DFT results

SOGGA gives Pb2Al2O5 (Immm) a ΔHf of -1.72 eV per atom.
MS-B86bl gives tetragonal Ti5WZn2 (I4/mmm) an atomic volume of 16.0 Å^3/atom.
DFT-HSE06 predicts that CoPtAs (F-43m) (remark: doubtful: it includes the strain energy of another functional's geometry) has a ΔHf of -0.27 eV per atom.
In the lab, SrAgSb (P63/mmc) shows a volume of 27.93 Å³/atom (diffraction). DFT-r2SCAN predicts that hexagonal SrAgSb (P-6m2) has an atomic volume of 28.8 Å^3/atom.
DFT-r2SCAN gives MoCrSb4 (Cm) a unit-cell parameter a of 10.12 Å, a unit-cell edge length b of 3.712 Å, a c lattice constant of 8.174 Å, a density of 8.039 g/cc, a mean nearest-neighbour (NN) spacing of 2.795 Å and a cell angle beta (conventional cell) of 121.3 °.
DFT-HSE06 gives triclinic CuAgAl2Te4 (P1) (+3% biaxial strain in the (001) plane, other dimensions held) a mean nearest-neighbour (NN) spacing of 2.637 Å, a shortest Al–neighbor distance in the first coordination shell of 2.542 Å and a longest center-to-vertex distance in the Al coordination polyhedron of 2.887 Å.
BEEF-vdW predicts that cubic Ba2CoOsO6 (Fm-3m) (remark: not the ground state) has a total magnetic moment per atom of 0.43 μ_B/atom.
vdW-DF gives hexagonal CdAg3 (P63/mmc) a mean density of states in a window of roughly ±0.2 eV centred on EF of 0.248 states/eV per atom.
DFT-HSE06 gives orthorhombic LuScSi2 (Amm2) a bulk modulus B0 of 104 GPa.
AM05 gives InAl2As3 (Cm) (Cm order) an atomic volume of 24.7 Å^3/atom.
PET-OMat-S (machine-learned potential) gives tetragonal MoCrW (P-4m2) (remark: without LO-TO splitting) a highest-frequency Γ mode without LO–TO splitting of 388 cm^-1.
DFT-r2SCAN gives Ta2Ni2Au (P4/mbm) a mean density of states in a window of roughly ±0.2 eV centred on EF of 0.837 states/eV per atom.
PBEsol+DMFT predicts that monoclinic NiAg2CuO4 (P2/m) (-0.5% biaxial strain in the (001) plane) has a calculated energy band gap of 0.00 eV.
DFT-PBEsol predicts that cubic Cu4As6N12O (I-43m) (at 9 GPa) has a mean density of states in a window of roughly ±0.4 eV centred on EF of 0.518 states/eV per atom, a spin polarisation in the vicinity of the Fermi level of -6.12 % and a largest local spin magnetic moment μ_spin of 0.114 μB.
DFT-PBEsol gives cubic Be4FePb (F-43m) a mean density of states in a window of roughly ±0.2 eV centred on EF of 0.189 states/eV per atom.
DFT-r2SCAN gives K6H2ClF3 (Cm) a calculated energy band gap of 3.98 eV.
PET-MAD-S 1.6 (machine-learned potential) predicts that orthorhombic Zr2NbB4 (Immm) (remark: without LO-TO splitting) has a highest-frequency Γ mode without LO–TO splitting of 755 cm^-1.
DFT-HSE06 predicts that orthorhombic Sr2InBi5 (Cmmm) (+6.75% shear strain between [100] and [010]) has a calculated energy band gap of 0.00 eV.
rVV10 predicts that C7H7BrO4 (P-1) has an isotropic shear modulus μ (Hill approximation) of 5.79 GPa, a VRH-averaged elastic modulus E of 15.40 GPa and a polycrystalline Poisson's ratio ν (Hill average) of 0.329.
rVV10 gives C2H3P5O2 (P212121) (remark: without LO-TO splitting) a highest-frequency Γ mode without LO–TO splitting of 3110 cm^-1.
DFT-HSE06 gives Hf2FeCu3Al2 (P3m1) a calculated energy band gap of 0.00 eV.
DD-r²SCANH predicts that SrGeP2O8 (C2/m) has a calculated min. direct gap of 8.804 eV.
DFT-HSE06 predicts that monoclinic Ca2CoTeO6 (P21/c) (no spin) has a calculated energy band gap of 0.00 eV.
optB88-vdW gives tetragonal Au5NiAs (P4/mmm) (remark: doubtful: it includes the strain energy of another functional's geometry) a ΔHf of 0.16 eV per atom.
DFT-r2SCAN predicts that monoclinic C6HI2N3O6 (C2) (at 1.5 GPa) (remark: doubtful) has a hole effective mass (harmonic mean over directions) of 2.529 mₑ.
DFT-r2SCAN predicts that Hf5Sb4 (P63/mcm) has an elastic constant C33 of 221.8 GPa, an elastic constant C44 of 48.77 GPa, a polycrystalline Poisson's ratio ν (Hill average) of 0.317, a longitudinal wave velocity of the polycrystalline aggregate of 3.957 km/s, a vt (polycrystal) of 2.049 km/s and a θD from the mean sound velocity of 245.1 K.
DFT-HSE06 predicts that orthorhombic In2AsPS6 (Pmmm) has an atomic volume of 26.8 Å^3/atom.
DFT-HSE06 gives orthorhombic YZnAl (Imm2) (on the lattice of YZnGa) a calculated energy band gap of 0.00 eV.
r²SCAN+rVV10 gives Hf2VSe3Te3 (P3m1) a calculated energy band gap of 0.00 eV.
DFT-PBEsol gives tetragonal Pb4SnS4Te (I4mm) (+1% uniaxial strain along [100]) an atomic volume of 27.8 Å^3/atom.
GW (G0W0 from HSE06) predicts that orthorhombic Au2AlGaSe4 (I222) has a calculated energy band gap of 1.72 eV.
DFT-PBEsol gives rhombohedral NaRhCl6 (R-3) (remark: doubtful: the cells may be in different spin or electronic states, so their differences needn't come from the stated change) a mean density of states in a window of roughly ±0.2 eV centred on EF of 0.886 states/eV per atom.